compound  symmetry  system  theory  remark  electron affinity χ [eV]  experiment
ZrO2  P42/nmc  (100) surface, 5.4 Å film  DFT (LDA)  -  2.53  ZrO2 (phase not stated): electron affinity = 2.5 eV
zinc-blende boron nitride  -  (110) surface plane, 6.4 Å slab  RPBE  -  4.12  BN (cubic, F-43m): electron affinity = -0.3 eV
LaCuOSe  P4/nmm  (100) surface, 8.1 Å film  DFT-PBE  -  2.22  -
silver copper sulfide (AgCuS)  Cmcm, no. 63  (100) surface plane, 5.8 Å slab  DFT-PBEsol  -  3.83  -
GeSe2  Fdd2  (010) surface, 16.1 Å film  DFT-PBE  -  4.68  -
Mg2H2O3  P-3m1, no. 164  isolated sheet, 3L  PBE0@PBE  -  0.53  -
PbHgSe2  R3m, no. 160  isolated sheet, 2L  rev-vdW-DF2  doubtful  5.88  -
Ba2Li2CS  P-6m2, no. 187  (11-20) surface plane, 8.3 Å slab  PBE0@PBE  -  1.93  -
ordered GaTe0.5Se0.5  P63mc, no. 186  isolated sheet, 1-layer slab  PBE+D3(BJ)  doubtful  4.17  -
Pb3Bi5SbTe12  -  isolated sheet  DFT-r2SCAN  -  4.28  -
Zn6SeTe5  C2, no. 5  (100) surface plane, 19.1 Å slab  DFT-r2SCAN  -  3.44  -
Li2HOI  Pnma, no. 62  (001) surface plane, 9.9 Å slab  DFT-PBE  -  2.02  -
rock-salt strontium selenide  -  (110) surface plane, 11.0 Å slab  PBE0@PBE  -  1.78  SrSe (Fm-3m): electron affinity = 1.77 eV (temperature dependence of conductivity and thermionic emission)
berndtite (tin(IV) sulfide)  P-3m1, no. 164  isolated sheet, 5L  HSE06@PBE  -  5.01  SnS2 (P-3m1): electron affinity = 4.24 eV
ordered AlAs0.5Sb0.5  P3m1, no. 156  (11-20) surface plane, 10.4 Å slab  HSE06@PBE  -  3.73  -
wurtzite zinc(II) sulfide  -  (11-20) surface plane, 7.6 Å slab  DFT-PBE  -  3.38  ZnS (zincblende, F-43m): electron affinity = 3.9 eV
ZnCl2  I-42d  (110) surface, 9.7 Å film  HSE06@PBE  -  3.47  -
Bi3SbSe6  -  isolated sheet  DFT-HSE06  doubtful  4.89  -
ordered Mg0.25Zn0.75O  P3m1, no. 156  (11-20) surface plane, 6.6 Å slab  DFT-PBE  -  4.10  -
antifluorite potassium chloroplatinate  -  (111) surface plane, 11.5 Å slab  HSE06@PBE  -  4.48  -
galena (PbS)  Fm-3m  (001) surface, 15.0 Å film  DFT (LDA)  -  3.97  PbS (Fm-3m): electron affinity = 4.6 eV (300 K)
2H-WSSe  P63mc  sheet, 2 layers  r2SCAN+D3(BJ)  doubtful  3.43  -
Ti2N2O  Cmc21  (010) surface, 12.1 Å film  DFT-PBE  -  2.76  -
InAlPSb  P3m1, no. 156  (11-20) surface plane, 6.4 Å slab  DFT-PBEsol  -  4.45  -
Al5P3As2  R3m  (11-20) surface, 7.9 Å film  HSE03  -  4.14  -
aluminium niobate (AlNbO4)  Cmmm, no. 65  (010) surface plane, 6.5 Å slab  DFT (LDA)  -  4.47  -
Rb2CaHfSe4  C2/m, no. 12  (010) surface plane, 10.1 Å slab  DFT-PBEsol  -  3.70  -
Be2PI  R3m, no. 160  isolated sheet, 2L  r2SCAN+D3(BJ)-ATM  doubtful  4.50  -
zinc-blende indium(III) phosphide  -  (110) surface plane, 4.2 Å slab  DFT-PBEsol  -  3.70  electron affinity = 4.38 eV (single crystal, (110) face, photoelectric threshold minus gap)
SbAsP2  P1, no. 1  isolated sheet, 1-layer slab  HSEsol  doubtful  3.25  -
InAl2N3  P3m1  (11-20) surface, 4.9 Å film  DFT-PBE  -  4.21  -
rock-salt YN  Fm-3m  (110) surface, 8.6 Å film  DFT-HSE06  -  2.29  -